DFT results

compound	symmetry	case	method	remark	result	observed
orthorhombic BeZn₃SeTeS₂	Pmm2, orthorhombic	-	r2SCAN	-	length of lattice vector a 3.909 Å; lattice parameter b 7.814 Å; c-axis length 5.483 Å; density 4.719 g/cm^3; nearest-neighbor distance averaged over all atoms 2.305 Å	-
orthorhombic Cs₂AgAuTe₂	Amm2, orthorhombic	-	PBEsol	-	length of lattice vector a 11.06 Å; lattice parameter b 4.750 Å; c-axis length 8.156 Å; density 6.400 g/cm^3; nearest-neighbor distance averaged over all atoms 3.103 Å; average bond length from Au to its 3 closest atoms 2.731 Å	-
CuS	P63mc	-1.2% biaxial strain in the (0001) plane	r2SCAN	-	length of lattice vector a 3.592 Å; c-axis length 24.41 Å; density 4.658 g/cm^3; nearest-neighbor distance averaged over all atoms 2.228 Å; shortest S nearest-neighbour distance 2.224 Å; distance from S to its farthest first-shell neighbor 2.237 Å	unstrained CuS (covellite, P63/mmc): density 4.6 g/cm³
CdHg2Zn2Se5	I-4m2	+1% biaxial strain in the (001) plane	r2SCAN	-	length of lattice vector a 4.236 Å; c-axis length 29.75 Å; density 6.468 g/cm^3; nearest-neighbor distance averaged over all atoms 2.569 Å; shortest Hg nearest-neighbour distance 2.665 Å; distance from Hg to its farthest first-shell neighbor 2.667 Å	-
orthorhombic Al₂ZrO₅	Cmcm, orthorhombic	ε_biax = -0.5% in the (001) plane	r2SCAN	-	length of lattice vector a 3.614 Å; lattice parameter b 9.488 Å; c-axis length 10.36 Å; density 4.211 g/cm^3; nearest-neighbor distance averaged over all atoms 1.877 Å; shortest O nearest-neighbour distance 1.811 Å	-
SnGeO4	I-4m2	-	r2SCAN	-	length of lattice vector a 3.863 Å; c-axis length 9.685 Å; density 5.866 g/cm^3; nearest-neighbor distance averaged over all atoms 1.920 Å; shortest O nearest-neighbour distance 1.864 Å; distance from O to its farthest first-shell neighbor 2.090 Å	-
HfZr2Rh6Ga3	Immm	-	r2SCAN	-	length of lattice vector a 4.217 Å; lattice parameter b 6.947 Å; c-axis length 12.65 Å; density 10.64 g/cm^3; nearest-neighbor distance averaged over all atoms 2.722 Å; shortest Ga nearest-neighbour distance 2.717 Å	-
orthorhombic AuBiOTe	Cmme, orthorhombic	-	HSE06	-	length of lattice vector a 5.742 Å; lattice parameter b 5.799 Å; c-axis length 10.41 Å; density 10.53 g/cm^3; nearest-neighbor distance averaged over all atoms 2.517 Å; shortest O nearest-neighbour distance 2.365 Å	-
RbK2LaBr6	R3	-1% biaxial strain in the (0001) plane	r2SCAN	-	length of lattice vector a 8.135 Å; c-axis length 21.74 Å; density 3.127 g/cm^3; nearest-neighbor distance averaged over all atoms 3.057 Å; shortest Rb nearest-neighbour distance 3.351 Å; distance from Rb to its farthest first-shell neighbor 3.490 Å	-
monoclinic CsZnAs	C2/m, monoclinic	P = 4 GPa	r2SCAN	-	length of lattice vector a 13.78 Å; lattice parameter b 4.106 Å; c-axis length 6.202 Å; density 5.309 g/cm^3; nearest-neighbor distance averaged over all atoms 2.765 Å; shortest As nearest-neighbour distance 2.388 Å	-
CaNi3Al2	P6/mmm	at 2 GPa	r2SCAN	-	length of lattice vector a 5.204 Å; c-axis length 3.744 Å; density 5.108 g/cm^3; nearest-neighbor distance averaged over all atoms 2.501 Å; shortest Ni nearest-neighbour distance 2.400 Å; distance from Ni to its farthest first-shell neighbor 2.602 Å	-
rhombohedral RbAg₂RhF₆	R-3, rhombohedral	-	r2SCAN	-	length of lattice vector a 6.276 Å; c-axis length 14.52 Å; density 5.213 g/cm^3; nearest-neighbor distance averaged over all atoms 2.133 Å	-
SnCd4Se5	I-4	+1% biaxial strain in the (001) plane	r2SCAN	-	length of lattice vector a 9.960 Å; c-axis length 6.185 Å; density 5.214 g/cm^3; nearest-neighbor distance averaged over all atoms 2.688 Å; shortest Se nearest-neighbour distance 2.664 Å; distance from Se to its farthest first-shell neighbor 2.898 Å	-
AlPS4	I-4	-1% biaxial strain in the (001) plane	r2SCAN	-	length of lattice vector a 5.534 Å; c-axis length 8.804 Å; density 2.293 g/cm^3; nearest-neighbor distance averaged over all atoms 2.085 Å; shortest P nearest-neighbour distance 2.048 Å; distance from P to its farthest first-shell neighbor 2.048 Å	-
tetragonal ordered Mg₀.₅Zn₀.₅O	P-4m2, tetragonal	-	r2SCAN	-	length of lattice vector a 3.239 Å; c-axis length 4.503 Å; density 4.277 g/cm^3; nearest-neighbor distance averaged over all atoms 1.967 Å; shortest Zn nearest-neighbour distance 1.983 Å; distance from Zn to its farthest first-shell neighbor 1.983 Å	-
orthorhombic ordered Sn₀.₅Ge₀.₂Si₀.₃	Imm2, orthorhombic	-	r2SCAN	-	length of lattice vector a 4.252 Å; lattice parameter b 4.276 Å; c-axis length 30.47 Å; density 4.934 g/cm^3; nearest-neighbor distance averaged over all atoms 2.580 Å; shortest Si nearest-neighbour distance 2.460 Å	-
cubic ordered Ba₀.₂₅Sr₀.₇₅O	Pm-3m, cubic	P = 4 GPa	r2SCAN	-	length of lattice vector a 5.205 Å; density 5.467 g/cm^3; nearest-neighbor distance averaged over all atoms 2.602 Å; shortest Sr nearest-neighbour distance 2.602 Å; distance from Sr to its farthest first-shell neighbor 2.602 Å; volumetric strain -4.066 %	-
orthorhombic SnSi₄C	Imm2, orthorhombic	P = 8 GPa	r2SCAN	-	length of lattice vector a 3.500 Å; lattice parameter b 3.733 Å; c-axis length 15.84 Å; density 3.901 g/cm^3; nearest-neighbor distance averaged over all atoms 2.158 Å; shortest Sn nearest-neighbour distance 2.208 Å	-
tetragonal Hf₂ZrAl	P4/mmm, tetragonal	-	r2SCAN	-	length of lattice vector a 4.339 Å; c-axis length 4.342 Å; density 9.652 g/cm^3; nearest-neighbor distance averaged over all atoms 3.068 Å	-
monoclinic Bi₄SOSe₂Cl₄	Cm, monoclinic	uniaxial strain ε = +3% along [001]	r2SCAN+D3(BJ)	-	length of lattice vector a 22.78 Å; lattice parameter b 3.930 Å; c-axis length 7.757 Å; density 5.960 g/cm^3; nearest-neighbor distance averaged over all atoms 2.602 Å; shortest Bi nearest-neighbour distance 2.183 Å	-
orthorhombic LaBrI₂	Cmcm, orthorhombic	ε_biax = +3% in the (010) plane	HSE06+D3	-	length of lattice vector a 4.475 Å; lattice parameter b 13.91 Å; c-axis length 10.24 Å; density 4.927 g/cm^3; nearest-neighbor distance averaged over all atoms 3.148 Å; shortest I nearest-neighbour distance 3.331 Å	-
monoclinic ordered Na₀.₅Li₁.₅BeS₂	Cm, monoclinic	P = 4 GPa	HSE06	-	length of lattice vector a 11.48 Å; lattice parameter b 5.169 Å; c-axis length 5.607 Å; density 2.173 g/cm^3; nearest-neighbor distance averaged over all atoms 2.240 Å; shortest S nearest-neighbour distance 2.070 Å	-
rhombohedral CoI₃	R-3, rhombohedral	P = 6 GPa	r2SCAN+rVV10	-	length of lattice vector a 6.391 Å; c-axis length 17.73 Å; density 6.983 g/cm^3; nearest-neighbor distance averaged over all atoms 2.541 Å; shortest I nearest-neighbour distance 2.541 Å; distance from I to its farthest first-shell neighbor 2.547 Å	-
rhombohedral NaScBi₂O₆	R3, rhombohedral	-	r2SCAN	-	length of lattice vector a 5.604 Å; c-axis length 15.48 Å; density 6.885 g/cm^3; nearest-neighbor distance averaged over all atoms 2.134 Å	-
tetragonal TaPd₂Ni	P4/mmm, tetragonal	ε_biax = -3.6% in the (001) plane	r2SCAN	-	length of lattice vector a 3.692 Å; c-axis length 4.055 Å; density 13.59 g/cm^3; nearest-neighbor distance averaged over all atoms 2.611 Å; shortest Ta nearest-neighbour distance 2.611 Å; distance from Ta to its farthest first-shell neighbor 2.742 Å	-
double perovskite Sr₂AlNbO₆	-	-	r2SCAN	-	length of lattice vector a 7.787 Å; density 5.501 g/cm^3; nearest-neighbor distance averaged over all atoms 2.087 Å	a = 7.779 Å (295 K, X-ray powder diffraction)
tetragonal Nb₅In	P4/mmm, tetragonal	-	r2SCAN	-	length of lattice vector a 3.416 Å; c-axis length 9.555 Å; density 8.627 g/cm^3; nearest-neighbor distance averaged over all atoms 2.857 Å; shortest In nearest-neighbour distance 2.955 Å; distance from In to its farthest first-shell neighbor 3.416 Å	-
VCr7	I4/mmm	-	r2SCAN	-	length of lattice vector a 4.021 Å; c-axis length 11.40 Å; density 7.476 g/cm^3; nearest-neighbor distance averaged over all atoms 2.458 Å	-
tetragonal Ca₂RuNiGe₂	P-4m2, tetragonal	-	r2SCAN	-	length of lattice vector a 4.109 Å; c-axis length 6.956 Å; density 5.447 g/cm^3; nearest-neighbor distance averaged over all atoms 2.653 Å	-
rhombohedral GeSe	R-3m, rhombohedral	-	r2SCAN+rVV10	-	length of lattice vector a 3.758 Å; c-axis length 23.24 Å; density 5.313 g/cm^3; nearest-neighbor distance averaged over all atoms 2.547 Å; shortest Se nearest-neighbour distance 2.547 Å; distance from Se to its farthest first-shell neighbor 2.547 Å	GeSe (orthorhombic, Pnma): density 5.6 g/cm³ (298 K)
monoclinic BaSe₂	C2/m, monoclinic	-	PBEsol	doubtful: a label or description may not fit the structure that was computed	length of lattice vector a 6.350 Å; angle β between the conventional lattice vectors a and c 113.7 degrees	-
hexagonal LiVTe₂	P6₃/mmc, hexagonal	ε_biax = +2% in the (0001) plane	HSE06	-	length of lattice vector a 3.722 Å; c-axis length 14.41 Å; density 6.014 g/cm^3; nearest-neighbor distance averaged over all atoms 2.757 Å; shortest Te nearest-neighbour distance 2.708 Å; distance from Te to its farthest first-shell neighbor 2.905 Å	-